We ran DFT-PBEsol on the hafnium telluride HfTe4 (P4/mcc, no. 124) and found that its formation energy from the elements is -0.52 eV per atom.
We ran DFT (LDA) on intermetallic Ta5Nb (P4/mmm, no. 123) and found that its formation energy from the elements is 0.00 eV per atom.
When intermetallic TiV5W2 (I4/mmm, no. 139) is calculated with hybrid DFT (HSE06), the formation energy from the elements is 0.01 eV per atom.
We ran r2SCAN-L on intermetallic Zr8Pt2CuNi (I4/mmm, no. 139) (remark: doubtful: it includes the strain energy of another functional's geometry) and found that its formation energy from the elements is -0.45 eV per atom.
We ran DFT (LDA) on the sodium strontium actinium telluride NaSr2AcTe4 (P2/m, no. 10) and found that its formation energy from the elements is -1.55 eV per atom.
When intermetallic BaPtCuZn (R3m, no. 160) is calculated with SevenNet-l3i5 (machine-learned potential), the formation energy from the elements is -0.48 eV per atom.
We ran DFT-PBEsol on the indium gallium nitride In2Ga3N5 (I-4m2, no. 119) and found that its formation energy from the elements is -0.30 eV per atom.
When the yttrium silver arsenide YAgAs (P63/mmc, no. 194) is calculated with WC, the formation energy from the elements is -0.73 eV per atom.
When MgZnGa (I4mm) is calculated with DFT-PBEsol, the formation energy from the elements is -0.03 eV per atom.
When the zirconium molybdenum gallium carbide ZrMo3Ga2C2 (P3m1, no. 156) is calculated with DFT (LDA) (remark: doubtful: it includes the strain energy of another functional's geometry), the formation energy from the elements is -0.36 eV per atom.
We ran BLYP on intermetallic Au2AgSn2 (P3m1, no. 156) (remark: doubtful: it relaxed to a cell whose proportions differ from the given one's by over 8%) and found that its formation energy from the elements is -0.08 eV per atom.
When intermetallic HfAg5 (P4/mmm, no. 123) is calculated with DFT-PBEsol, the formation energy from the elements is 0.01 eV per atom.
We ran WC on Ca2SrNSb (P4/mmm, no. 123) and found that its formation energy from the elements is -1.09 eV per atom.
When intermetallic Hf5ZrRh4Cu2 (I4/mmm, no. 139) is calculated with PET-MAD-S 1.6 (machine-learned potential), the formation energy from the elements is -0.61 eV per atom.
When intermetallic AuCu4Sn (F-43m, no. 216) is calculated with WC (remark: doubtful: it includes the strain energy of another functional's geometry), the formation energy from the elements is -0.01 eV per atom.
When AlGa2B3N2As4 (Cm, no. 8) is calculated with DFT-PBEsol, the formation energy from the elements is -0.12 eV per atom.
We ran PET-OMAD-S (machine-learned potential) on the aluminum indium phosphide AlIn3P4 (Cm, no. 8) and found that its formation energy from the elements is -0.28 eV per atom.
We ran SG4 on intermetallic SrMgIn4Pd2 (Immm, no. 71) and found that its formation energy from the elements is -0.51 eV per atom.
We ran DFT (LDA) on In3AgAs2Se2 (P-4m2, no. 115) and found that its formation energy from the elements is -0.27 eV per atom.
We ran MACE-MPA-0 (machine-learned potential) on the strontium calcium silver phosphide SrCaAgP (F-43m, no. 216) and found that its formation energy from the elements is -0.62 eV per atom.
When Sc3GeS2 (P-3m1, no. 164) is calculated with r2SCAN+D3(BJ)-ATM+SOC, the formation energy from the elements is -1.81 eV per atom.
We ran DFT (r2SCAN) on ScHfIrRh (F-43m) and found that its formation energy from the elements is -1.06 eV per atom.
We ran PET-OMat-S (machine-learned potential) on BaPd2P4 (I4/mmm) and found that its formation energy from the elements is -0.67 eV per atom.
We ran AM05 on the magnesium tin sulfide MgSn2S3 (Immm, no. 71) and found that its formation energy from the elements is -0.74 eV per atom.
When CaCN2 (R-3m, no. 166) is calculated with DFT-PBEsol, the formation energy from the elements is -0.96 eV per atom. When it is measured, the formation enthalpy is -351 kJ/mol (at 298 K).
We ran DFT (r2SCAN) on the strontium bismuth oxide SrBi2O4 (C2/m, no. 12) (remark: doubtful: it includes the strain energy of another functional's geometry) and found that its formation energy from the elements is -1.88 eV per atom.
We ran PET-OMat-S (machine-learned potential) on intermetallic LaCo (R-3m, no. 166) and found that its formation energy from the elements is -0.13 eV per atom.
When the calcium scandium tantalum oxide Ca2ScTaO6 (P4/mmm, no. 123) is calculated with hybrid DFT (HSE06), the formation energy from the elements is -3.17 eV per atom.
When intermetallic HfTiIr2 (Imma, no. 74) is calculated with DFT-PBEsol, the formation energy from the elements is -0.85 eV per atom.
We ran r2SCAN+D3(BJ)-ATM on the calcium indium sulfide Ca2In2S5 (P-3m1, no. 164) and found that its formation energy from the elements is -1.57 eV per atom.
When ScGe2TaO8 (I-4) is calculated with DFT (LDA) (remark: doubtful: it includes the strain energy of another functional's geometry), the formation energy from the elements is -2.78 eV per atom.
We ran r2SCAN+D4 on Zn3Cd2S4Se (I-4m2, no. 119) and found that its formation energy from the elements is -0.92 eV per atom.